First-principles data

Li₄CuCoO₄ [P2/m, No. 10], Co_Cu×, 40-atom simulation cell; PBE+U; largest spin moment on one atom: 0.933 μB
SnPb₅Cd₂Se₂Te₆ [Fmmm, No. 69]; MACE-MPA-0 (machine-learned potential) (remark: doubtful: the cell and its end members may not have kept one structure); energy of mixing from Pb3CdSeTe3 and Sn3CdSeTe3 in the Pmmm structure: 2.660 meV/atom
Mg3S2Se [P3m1], Au substituting for Mg (next to 3 S and 1 Se), 1 in 12; PBEsol; calculated gap between filled and empty levels: 0.000 eV
titanium (Ti), thin (112̄0)-oriented layer, thickness ≈ 7 Å, Ni substituted for the outermost Ti; PBEsol; mean distance to the nearest neighbour: 2.370 Å; height between the outermost atoms: 4.543 Å; distance from a replaced site to the nearest atom of the rest of the film: 2.272 Å
YTh3 [Pm-3m]; r2SCAN+D3(BJ); density of states within about 0.2 eV of the Fermi level: 1.314 states/eV per atom
Na₃In [I4/mmm, No. 139], (100) facet, 9.7 Å thick film; LDA (remark: doubtful: it includes the strain energy of another functional's geometry); surface energy: 0.35 J/m²
Cd₅SeTe₄ [R3m, No. 160]; LDA; calculated band gap: 0.26 eV; vs experiment: Cd5SeTe4 (alloy, F-43m): band gap 1.43 eV (photoluminescence)
CuNi₃I₈ [C2/m, No. 12], two-dimensional (2D) nanosheet, 1-layer; PBE+D3(BJ); mean distance to the nearest neighbour: 2.699 Å; height between the outermost atoms: 3.368 Å; lattice constant a: 3.855 Å; lattice constant b: 13.60 Å
ScSn₃ [P6₃/mmc, No. 194], V_Sc×, 24-atom supercell, Sc-rich conditions; PBEsol; formation energy: 1.47 eV
TaNbO₅ [Pmc2₁, No. 26], Hf_Ta, 1 out of 4; BLYP; net spin moment of the cell: 1 μB; largest spin moment on one atom: 0.153 μB
K2Sb2ZrS6 [P-3], neutral S-on-Sb antisite, 33-atom cell; r2SCAN; net spin moment of the cell: 1 μB; largest spin moment on one atom: 0.183 μB
Sb2S3 [C2/m], sheet, 1 layer; HSE06@PBE; calculated smallest direct gap: 1.943 eV; vs experiment: bulk Sb2S3 (Pnma): smallest direct gap 1.72 eV (single crystal, optical absorption)